First-principles data

Task: estimate the PBE+U result for vanadium(II) fluoride (VF2) (P42/mnm) ((001) biaxial strain, ε = -0.5%).
Answer: average volume per atom 13.2 Å3/atom
In experiments on unstrained VF2 (P42/mnm), the volume is 12.44 Å³/atom (diffraction).